DFT results

With DFT-LDA, we obtain for MnIn2TiO6 (manganese indium titanium oxide) in No. 187 (-2% uniaxial strain along [11-20]) (remark: doubtful: the average over energy may be far from the value at the Fermi level itself, and can even change the other way) a density of states within about 0.2 eV of the Fermi level of 0.345 states/eV per atom and a spin polarisation near the Fermi level of -16.39 %. Calculations on InGa3Al2As6 in P3m1 (+1% biaxial strain in the (11-20) plane, other dimensions held) with r2SCAN+rVV10 yield a hole mass (harmonic mean over directions) of 0.195 m_e. With DFT (PBE), we obtain for AlSb (aluminum antimonide) in No. 63 (+1.5% uniaxial strain along [010]) a volume of 24.9 Å³ per atom. When unstrained AlSb (F-43m) is measured, the volume is 28.86 Å³/atom (diffraction). With revPBE, we obtain for CdHgSe2 (cadmium mercury selenide) in No. 115 (-0.5% biaxial strain in the (001) plane) an energy relative to the unstrained cell of 0.182 meV/atom and a mean in-plane stress, positive in tension of -0.168 GPa. Calculations on hexagonal NiSe with DFT-LDA (remark: doubtful: it includes the strain energy of another functional's geometry) yield an energy of formation of -0.28 eV per atom. As measured, NiSe (phase not stated) has a formation enthalpy of -14.1 kcal/mol (298 K). Calculations on GaZnInO4 (gallium zinc indium oxide) in No. 160 with DFT (PBEsol) (remark: doubtful) yield a hole mass (harmonic mean over directions) of 1.019 m_e. With optB88-vdW, we obtain for Li2W2O7 (lithium tungsten oxide) in No. 2 (-1% biaxial strain in the (001) plane) a calculated band gap of 3.57 eV. When unstrained Li2W2O7 (P-1) is measured, the band gap is 4.03 eV (powder, UV-Vis diffuse reflectance). With DFT (PBE), we obtain for LaLi2GaO4 (lanthanum lithium gallium oxide) in No. 12 (at 10 GPa) a calculated band gap of 2.52 eV. Calculations on a 2D sheet of ZrS2 (zirconium sulfide) (on the lattice of TiS2) with PET-OMat-S (machine-learned potential) (remark: without LO-TO splitting) yield a top optical phonon of 383 cm⁻¹. Calculations on rocksalt SrS with HSE03 yield a calculated band gap of 3.24 eV. In the lab, it shows a band gap of 4.32 eV (an indirect gap, at an unstated temperature). Calculations on Au2Se3 (gold selenide) in No. 43 with DFT (PBE) yield a lowest optical phonon at the zone centre (negative if imaginary) of 49.48 cm⁻¹. Calculations on Cd2MgZnSe4 (cadmium magnesium zinc selenide) in No. 17 with MACE-MPA-0 (machine-learned potential) (remark: without LO-TO splitting) yield a top optical phonon of 278 cm⁻¹. With DFT (PBEsol), we obtain for CaTiCl5 (calcium titanium chloride) in No. 15 (-0.75% uniaxial strain along [001]) a lattice constant a of 10.90 Å, a lattice constant b of 7.809 Å, a lattice constant c of 9.183 Å, a density of 2.461 g/cm³, a mean distance to the nearest neighbour of 2.427 Å and a shortest distance from Ti to its first shell of neighbours of 2.338 Å. Calculations on α-NiS with CHGNet 0.3.0 (machine-learned potential) (remark: without LO-TO splitting) yield a top optical phonon of 127 cm⁻¹. In experiments on NiS (R3m), the highest zone-centre phonon is 370 cm⁻¹ (Raman). Calculations on a 2D sheet of Bi2SeTe2 with r2SCAN meta-GGA (remark: doubtful) yield an electron affinity of 4.68 eV. With PET-OMAD-S (machine-learned potential), we obtain for TiCr3Al2C2 (titanium chromium aluminum carbide) in No. 156 (+3.38% shear strain between [1-100] and [11-20]) an energy relative to the unstrained cell of 4.325 meV/atom and a shear stress of 3.668 GPa.